formula & symmetry & system & functional & remark & result & experiment \\
\hline
CsSnI2Br & P4/mmm & +2.4% biaxial strain in the (001) plane & LDA & doubtful & E$_{strain}$ 7.713 meV/atom & - \\
hcp Co & P63/mmc & - & revPBE & - & softest optical mode frequency at q = 0 (negative if unstable) 156.2 cm⁻¹ & - \\
LiAgCS3 & Cc & - & MACE-MPA-0 (machine-learned potential) & - & mean atomic volume 19 Å³ per atom & - \\
RbC$_{8}$ & P6/mmm, #191 & -2% biaxial strain parallel to (0001) & PBE & - & DOS within ~0.2 eV of E$_{F}$ 0.227 states/eV per atom; direction-averaged in-plane stress σ$_{ip}$ (positive for tension) -13.24 GPa & - \\
InGa$_{3}$N$_{4}$ & P3m1, #156 & +1% biaxial strain parallel to (0001) & LDA & - & E$_{strain}$ 2.755 meV/atom; direction-averaged in-plane stress σ$_{ip}$ (positive for tension) 3.562 GPa & - \\
MnTe & I-4m2, #119 & at p = 6 GPa & HSE06 & - & theoretical E$_{gap}$ 2.3 eV & MnTe (P63/mmc) at ambient pressure: band gap = 1.27 eV \\
B$_{3}$N$_{2}$As & Cm, #8 & - & mBJ & - & hole eff. mass (directional harmonic avg.) 0.447 m₀ & - \\
Eu2SrP2O8 & R-3m & - & PBEsol & - & E$_{form}$ -3.0 eV/atom & - \\
Al2SeS & P-6m2 & +2.4% biaxial strain in the (0001) plane & PBE+D3(BJ) & - & softest optical mode frequency at q = 0 (negative if unstable) 27.26 cm⁻¹; average ε$_{∞}$ 6.227 & - \\
Ba$_{8}$As$_{4}$OH$_{2}$ & I4/mmm, #139 & +0.5% uniaxial deformation along [001] & PBEsol & - & mean atomic volume 30 Å³ per atom & - \\
zinc blende CdS & - & uniaxially strained by +2% along [001], zero transverse strain & PBEsol & - & softest optical mode frequency at q = 0 (negative if unstable) 224.8 cm⁻¹ & - \\
Au$_{2}$AgIn & Pmm2, #25 & - & PBEsol & - & first-shell Ag bond distance (max.) 2.958 Å & - \\
Pb5S3Te2 & R-3m & -1.6% biaxial strain in the (0001) plane & MACE-MPA-0 (machine-learned potential) & - & mean atomic volume 30 Å³ per atom & - \\
PbZnSSe & R3m, #160 & - & BLYP & - & mean atomic volume 28 Å³ per atom & - \\
LaB$_{6}$ & Pm-3m, #221 & - & revPBE+U & - & DOS within ~0.2 eV of E$_{F}$ 0.136 states/eV per atom & - \\
Nb2CrFe & P4/mmm & - & PBEsol & - & mean atomic volume 14 Å³ per atom & - \\
diamond-cubic Ge & Fd-3m, #227 & - & MACE-MPA-0 (machine-learned potential) & - & mean atomic volume 23 Å³ per atom & volume = 22.63 Å³/atom (diffraction) \\
BaAgAs & P6$_{3}$/mmc, #194 & - & PBE+D4 & - & theoretical E$_{gap}$ 0.0 eV & - \\
Cd4Se3S & P-43m & +0.5% biaxial strain in the (001) plane & Stillinger-Weber (force field) & - & E$_{strain}$ 0.414 meV/atom; direction-averaged in-plane stress σ$_{ip}$ (positive for tension) 0.487 GPa & - \\
chalcopyrite CdGeAs$_{2}$ & I-42d, #122 & - & PBEsol & - & mean atomic volume 25 Å³ per atom & - \\
InAgO & P4222 & - & PBE & - & E$_{form}$ -0.3 eV/atom & - \\
CoNi$_{4}$Cu$_{5}$ & P-6m2, #187 & -2.25% biaxial strain parallel to (0001) & PET-MAD-S 1.6 (machine-learned potential) & - & mean atomic volume 10 Å³ per atom & - \\
Ta$_{4}$BC & P4/mcc, #124 & - & MS2 & doubtful: it includes the strain energy of another functional's geometry & relative energy E$_{rel}$ (reference: I422 ordering) -11.74 meV/atom & - \\
TaSnS$_{3}$Se & - & two-dimensional (2D) nanosheet & PBEsol & - & DOS within ~0.2 eV of E$_{F}$ 0.381 states/eV per atom & - \\